We ran LDA on the ordered Ga$_{0.4}$In$_{0.6}$As(11-20) surface (No. 160) (thickness t = 4.2 Å) and found that its E$_{vac}$ − E$_{CBM}$ is 3.72 eV.
We ran PBE0@PBE on the Sr$_3$P$_4$(010) surface (No. 43) (thickness t = 12.9 Å) and found that its E$_{vac}$ − E$_{CBM}$ is 1.73 eV.
When the Cd$_6$Te$_5$Se(10-10) surface (No. 157) (thickness t = 13.9 Å) is calculated with SCAN, the E$_{vac}$ − E$_{CBM}$ is 4.15 eV.
When ZrO2 (phase not stated) is measured, the electron affinity is 2.5 eV. We ran PBE on the monoclinic ZrO$_2$(010) surface (thickness t = 5.2 Å) and found that its E$_{vac}$ − E$_{CBM}$ is 1.72 eV.
When the CaGaGeH(11-20) surface (No. 156) (thickness t = 6.2 Å) is calculated with LDA, the E$_{vac}$ − E$_{CBM}$ is 3.79 eV.
We ran SCAN on the In$_3$Al$_2$P$_4$Sb(010) surface (No. 8) (thickness t = 6.2 Å) and found that its E$_{vac}$ − E$_{CBM}$ is 4.73 eV.
We ran PBEsol on the (11-20) surface of In5PAs4 (R3m) (8.6 Å film) and found that its E$_{vac}$ − E$_{CBM}$ is 4.06 eV.
When a sheet of 2H-WTe2 (P63/mmc) (1 layer) is calculated with LDA, the E$_{vac}$ − E$_{CBM}$ is 3.73 eV.
In the lab, GaAs (cubic, F-43m) shows an electron affinity of 4.07 eV. We ran PBE+D3(BJ) on the wurtzite GaAs(11-20) surface (No. 186) (thickness t = 8.1 Å) and found that its E$_{vac}$ − E$_{CBM}$ is 3.73 eV.
We ran PBE+D3(BJ) on a sheet of MgBr$_2$ and found that its E$_{vac}$ − E$_{CBM}$ is 2.22 eV.
When a (0001) film of LiNbO$_3$ (ca. 9 Å thick) is calculated with HSE06@PBE, the E$_{vac}$ − E$_{CBM}$ is 1.87 eV.
In experiments on CdS (P63mc), the electron affinity is 4.8 eV (single crystal, photoemission). We ran PBE on the wurtzite CdS(11-20) surface (thickness t = 4.2 Å) and found that its E$_{vac}$ − E$_{CBM}$ is 3.83 eV.
When the ordered Hf$_{0.5}$Zr$_{0.5}$O$_2$(010) surface (No. 14) (thickness t = 9.8 Å) is calculated with r2SCAN, the E$_{vac}$ − E$_{CBM}$ is 3.45 eV.
When the (100) surface of MgZnF4 (Cmmm) (6.7 Å film) is calculated with PBEsol, the E$_{vac}$ − E$_{CBM}$ is 4.88 eV.
When the (010) surface of Al3NPAs (Imm2) (5.5 Å film) is calculated with r2SCAN, the E$_{vac}$ − E$_{CBM}$ is 4.57 eV.
When a sheet of scacchite (MnCl$_2$) (No. 166) (2-layer-thick film) is calculated with HSEsol (remark: not the ground state), the E$_{vac}$ − E$_{CBM}$ is 3.35 eV.
When the ordered Sc$_{0.25}$Al$_{0.75}$N(11-20) surface (No. 156) (thickness t = 8.0 Å) is calculated with HSE06, the E$_{vac}$ − E$_{CBM}$ is 2.05 eV.
As measured, RbCl (Fm-3m) has an electron affinity of 0.5 eV (film, photoelectric yield with synchrotron radiation). We ran PBEsol on the RbCl(110) surface (No. 221) (thickness t = 16.5 Å) and found that its E$_{vac}$ − E$_{CBM}$ is 1.14 eV.
When a sheet of Sc$_4$SeTe$_4$S is calculated with r2SCAN, the E$_{vac}$ − E$_{CBM}$ is 4.87 eV.
When the ZnGePAs(11-20) surface (No. 160) (thickness t = 8.0 Å) is calculated with PBE, the E$_{vac}$ − E$_{CBM}$ is 4.66 eV.
When a sheet of MnBi$_2$Te$_4$ (+0.8% in-plane biaxial strain) is calculated with PBEsol, the E$_{vac}$ − E$_{CBM}$ is 4.15 eV.
We ran r2SCAN on the PbF$_2$(111) surface (No. 225) (thickness t = 10.2 Å) and found that its E$_{vac}$ − E$_{CBM}$ is 2.15 eV.
We ran LDA on the In$_3$P$_2$As(100) surface (No. 44) (thickness t = 6.3 Å) and found that its E$_{vac}$ − E$_{CBM}$ is 4.89 eV.
In experiments on AlN (wurtzite, P63mc), the electron affinity is 1.9 eV (298 K). We ran PBE on the wurtzite AlN(11-20) surface (No. 186) (thickness t = 6.2 Å) and found that its E$_{vac}$ − E$_{CBM}$ is 2.92 eV.
We ran WC on a substitutional Sb impurity in a sheet of P (12.5% Sb doping) (remark: doubtful) and found that its E$_{vac}$ − E$_{CBM}$ is 4.22 eV.
When a (001) film of RbBr (ca. 10 Å thick, outermost rubidium exchanged for silver) is calculated with vdW-DF-C09, the E$_{vac}$ − E$_{CBM}$ is 5.11 eV.
When the LiNbS$_3$(11-20) surface (No. 148) (thickness t = 12.3 Å) is calculated with HSE06@PBE, the E$_{vac}$ − E$_{CBM}$ is 4.76 eV.
When the ZnSnO$_3$(001) surface (No. 12) (thickness t = 17.6 Å) is calculated with PBE, the E$_{vac}$ − E$_{CBM}$ is 6.59 eV.
When the (001) surface of Si (C2/m) (11.0 Å film, hydrogen-capped) is calculated with vdW-DF-C09, the E$_{vac}$ − E$_{CBM}$ is 4.00 eV.
We ran HSE06@PBE on the Ge$_2$Si(100) surface (No. 74) (H-passivated thin film, t = 7.9 Å) and found that its E$_{vac}$ − E$_{CBM}$ is 2.98 eV.
In experiments on SnO (P4/nmm), the electron affinity is 3.8 eV (printed film about 4 nm thick, UPS). We ran WC on a sheet of alpha-SnO (P4/nmm) (2 layers) and found that its E$_{vac}$ − E$_{CBM}$ is 3.50 eV.
We ran r2SCAN on the Ga$_2$AlPAs$_2$(010) surface (No. 44) (thickness t = 5.9 Å) and found that its E$_{vac}$ − E$_{CBM}$ is 5.06 eV.